| crystal | symmetry | system | method | net spin moment [μB per atom] | expt. |
|---|---|---|---|---|---|
| Cs4CuNiF8 | P4/mmm | - | PBE+U | 0.21 | - |
| L12 Ni3Ga | - | at the lattice parameters of Ni3Si | PBE | 0.18 | Ni3Ga (Pm-3m): saturation moment per atom 0.122 μB (doped with 1 at.% Fe; printed per Fe atom, magnetization) |
| NiCo2B | Pnma | biaxially strained by +2.25% in the (001) plane, cell otherwise fixed | PBEsol | 0.64 | - |
| zincblende chromium(II) selenide | - | - | PBE | 2.00 | - |
| FeNi | P-6m2 | - | rVV10 | 1.57 | FeNi (alloy, Fm-3m): saturation moment per atom 1.64 μB (magnetic induction) |
| NbVO4 | I41md | at the lattice parameters of TiVO4 | r²SCAN | 0.33 | - |
| Cu2ZnSnO4 | P-3m1 | biaxially strained by +2.25% in the (0001) plane, cell otherwise fixed | AM05 | 0.00 | - |
| double perovskite Ba2NiMoO6 | Fm-3m | - | LAK | 0.20 | - |
| NaMnVF6 | P42nm | +0.5% (001) biaxial strain | HSEsol | 0.78 | - |
| nickel | Fm-3m | ε_[110] = -0.75%, uniaxial | RPBE | 0.66 | unstrained Ni (fcc, Fm-3m): saturation moment per atom 0.6 μB |
| FePtPd6 | P4/mmm | at the lattice parameters of FePtNi6 | RPBE | 0.52 | - |
| SnReS3Se | P3m1 | at 0.5 GPa | HSEsol | 0.50 | - |